{"formula": "Ho3GaO6", "sg": "Cmc21", "xc": "r2SCAN shifted to the HSE06 gap", "n∞": 1.91, "high-frequency dielectric constant ε∞": 3.65, "RI at 589 nm": 1.94, "static electronic birefringence": 0.032, "birefringence value (Δn) at λ = 589 nm": 0.034, "Abbe coefficient": 48}
{"formula": "PbHfCl₆", "sg": "P3̄1c, no. 163", "xc": "r2SCAN+rVV10 shifted to the HSE06 gap", "n∞": 1.90, "high-frequency dielectric constant ε∞": 3.61, "RI at 589 nm": 1.95, "static electronic birefringence": 0.083, "birefringence value (Δn) at λ = 589 nm": 0.098, "Abbe coefficient": 24}
{"formula": "CaCe₂Se₄", "sg": "I4̄2d, no. 122", "xc": "r2SCAN+rVV10 shifted to the HSE06 gap", "n∞": 2.54, "high-frequency dielectric constant ε∞": 6.47, "RI at 589 nm": 2.68, "static electronic birefringence": 0.023, "birefringence value (Δn) at λ = 589 nm": 0.023, "photon energy hν at the 1 per micron onset of direct absorption [eV]": 2.63}
{"formula": "CsLiZrBr₆", "sg": "P3̄1c, no. 163", "xc": "r2SCAN+rVV10 shifted to the HSE06 gap", "n∞": 1.81, "high-frequency dielectric constant ε∞": 3.27, "RI at 589 nm": 1.87, "static electronic birefringence": 0.003, "birefringence value (Δn) at λ = 589 nm": 0.008, "Abbe coefficient": 18}
{"formula": "Cu₆Zn₃Sn₃Se₄S₈", "sg": "Cm, no. 8", "xc": "r2SCAN shifted to the HSE06 gap", "n∞": 2.93, "high-frequency dielectric constant ε∞": 8.60, "RI at 589 nm": 3.13, "static electronic birefringence": 0.147, "birefringence value (Δn) at λ = 589 nm": 0.455, "photon energy hν at the 1 per micron onset of direct absorption [eV]": 0.96}
{"formula": "Sr₄P₂O", "sg": "P2₁/m, no. 11", "xc": "r2SCAN+rVV10 shifted to the HSE06 gap", "n∞": 2.62, "high-frequency dielectric constant ε∞": 6.89, "RI at 589 nm": 3.11, "static electronic birefringence": 0.223, "birefringence value (Δn) at λ = 589 nm": 0.283, "photon energy hν at the 1 per micron onset of direct absorption [eV]": 1.50}
{"formula": "RbBiMnSe₃", "sg": "P2₁/m, no. 11", "xc": "r2SCAN+rVV10 shifted to the HSE06 gap", "n∞": 2.60, "high-frequency dielectric constant ε∞": 6.77, "RI at 589 nm": 2.90, "static electronic birefringence": 0.283, "birefringence value (Δn) at λ = 589 nm": 0.432, "photon energy hν at the 1 per micron onset of direct absorption [eV]": 2.49}
{"formula": "Co3(P2O7)2", "sg": "P-1", "xc": "r2SCAN+U shifted to the HSE06 gap", "n∞": 1.88, "high-frequency dielectric constant ε∞": 3.52, "RI at 589 nm": 2.07, "static electronic birefringence": 0.347, "birefringence value (Δn) at λ = 589 nm": 1.042, "photon energy hν at the 1 per micron onset of direct absorption [eV]": 1.86}
{"formula": "Y2Te3", "sg": "Fddd", "xc": "r2SCAN+rVV10 shifted to the HSE06 gap", "n∞": 2.87, "high-frequency dielectric constant ε∞": 8.23, "RI at 589 nm": 3.59, "static electronic birefringence": 0.008, "birefringence value (Δn) at λ = 589 nm": 0.071, "photon energy hν at the 1 per micron onset of direct absorption [eV]": 2.08}
{"formula": "SbH₂Cl₆", "sg": "C2/c, no. 15", "xc": "r2SCAN+rVV10 shifted to the HSE06 gap", "n∞": 2.02, "high-frequency dielectric constant ε∞": 4.07, "RI at 589 nm": 2.04, "static electronic birefringence": 0.115, "birefringence value (Δn) at λ = 589 nm": 0.166, "photon energy hν at the 1 per micron onset of direct absorption [eV]": 0.92}
{"formula": "scandium niobate (ScNbO₄)", "sg": "C2/m, no. 12", "xc": "r2SCAN shifted to the HSE06 gap", "n∞": 2.02, "high-frequency dielectric constant ε∞": 4.07, "RI at 589 nm": 2.07, "static electronic birefringence": 0.060, "birefringence value (Δn) at λ = 589 nm": 0.066, "Abbe coefficient": 31}
{"formula": "C3H10N10O", "sg": "P-1", "xc": "r2SCAN+rVV10 shifted to the HSE06 gap", "n∞": 1.72, "high-frequency dielectric constant ε∞": 2.94, "RI at 589 nm": 1.75, "static electronic birefringence": 0.447, "birefringence value (Δn) at λ = 589 nm": 0.498, "Abbe coefficient": 29}
{"formula": "Cu₂FeScO₄", "sg": "P3̄m1, no. 164", "xc": "r2SCAN+U shifted to the HSE06 gap", "n∞": 2.42, "high-frequency dielectric constant ε∞": 5.84, "RI at 589 nm": 2.88, "static electronic birefringence": 0.153, "birefringence value (Δn) at λ = 589 nm": 0.209, "photon energy hν at the 1 per micron onset of direct absorption [eV]": 2.03}
{"formula": "KI", "sg": "Pm-3m", "measured": "KI (Fm-3m): refractive index = 1.668 (powder, at 589 nm, grain immersion); KI (cubic, Fm-3m): electronic permittivity = 2.7", "xc": "r2SCAN shifted to the HSE06 gap with spin–orbit coupling", "n∞": 1.82, "high-frequency dielectric constant ε∞": 3.32, "RI at 589 nm": 1.87, "Abbe coefficient": 26, "photon energy hν at the 1 per micron onset of direct absorption [eV]": 4.67, "computed absorption onset energy minus bandgap [eV]": 0.31}
{"formula": "La₂ZnSnS₅", "sg": "Cmc2₁, no. 36", "xc": "r2SCAN shifted to the HSE06 gap", "n∞": 2.90, "high-frequency dielectric constant ε∞": 8.41, "RI at 589 nm": 3.30, "static electronic birefringence": 0.024, "birefringence value (Δn) at λ = 589 nm": 0.127, "photon energy hν at the 1 per micron onset of direct absorption [eV]": 1.69}
{"formula": "Mg(H2PO2)2·6H2O", "sg": "P42/nmc", "xc": "r2SCAN+rVV10 shifted to the HSE06 gap", "n∞": 1.50, "high-frequency dielectric constant ε∞": 2.24, "RI at 589 nm": 1.51, "static electronic birefringence": 0.002, "birefringence value (Δn) at λ = 589 nm": 0.002, "Abbe coefficient": 69}
{"formula": "K₂UTiTe₄", "sg": "P2/m, no. 10", "xc": "r2SCAN+rVV10 shifted to the HSE06 gap", "n∞": 3.11, "high-frequency dielectric constant ε∞": 9.65, "RI at 589 nm": 2.16, "static electronic birefringence": 1.099, "birefringence value (Δn) at λ = 589 nm": 0.571, "photon energy hν at the 1 per micron onset of direct absorption [eV]": 0.93}
{"formula": "LiGdBr4", "sg": "I41/a", "xc": "r2SCAN+rVV10 shifted to the HSE06 gap", "n∞": 1.89, "high-frequency dielectric constant ε∞": 3.55, "RI at 589 nm": 1.92, "static electronic birefringence": 0.018, "birefringence value (Δn) at λ = 589 nm": 0.020, "Abbe coefficient": 36}
{"formula": "C12H8CoN2O6", "sg": "C2/c", "xc": "r2SCAN+rVV10 shifted to the HSE06 gap", "n∞": 1.94, "high-frequency dielectric constant ε∞": 3.75, "RI at 589 nm": 2.11, "static electronic birefringence": 0.353, "birefringence value (Δn) at λ = 589 nm": 0.523, "photon energy hν at the 1 per micron onset of direct absorption [eV]": 2.59}
{"formula": "PbY₂O₄", "sg": "Fd3̄m, no. 227", "xc": "r2SCAN shifted to the HSE06 gap", "n∞": 2.07, "high-frequency dielectric constant ε∞": 4.30, "RI at 589 nm": 2.14, "Abbe coefficient": 20, "photon energy hν at the 1 per micron onset of direct absorption [eV]": 4.12, "computed absorption onset energy minus bandgap [eV]": 0.01}
{"formula": "KScVCl6", "sg": "P-31c", "xc": "r2SCAN+U+rVV10 shifted to the HSE06 gap", "n∞": 1.72, "high-frequency dielectric constant ε∞": 2.97, "RI at 589 nm": 1.76, "static electronic birefringence": 0.033, "birefringence value (Δn) at λ = 589 nm": 0.044, "Abbe coefficient": 27}
{"formula": "MnGa₂TeSe₃", "sg": "P1, no. 1", "xc": "r2SCAN+rVV10 shifted to the HSE06 gap", "n∞": 2.65, "high-frequency dielectric constant ε∞": 7.00, "RI at 589 nm": 2.91, "static electronic birefringence": 0.032, "birefringence value (Δn) at λ = 589 nm": 0.055, "photon energy hν at the 1 per micron onset of direct absorption [eV]": 2.57}
{"formula": "KNaMnBr₄", "sg": "P2₁/m, no. 11", "xc": "r2SCAN+U+rVV10 shifted to the HSE06 gap", "n∞": 1.73, "high-frequency dielectric constant ε∞": 2.98, "RI at 589 nm": 1.76, "static electronic birefringence": 0.020, "birefringence value (Δn) at λ = 589 nm": 0.022, "Abbe coefficient": 32}
{"formula": "NaLiCdTe₂", "sg": "P3m1, no. 156", "xc": "r2SCAN+rVV10 shifted to the HSE06 gap", "n∞": 2.47, "high-frequency dielectric constant ε∞": 6.09, "RI at 589 nm": 2.74, "static electronic birefringence": 0.041, "birefringence value (Δn) at λ = 589 nm": 0.056, "photon energy hν at the 1 per micron onset of direct absorption [eV]": 1.94}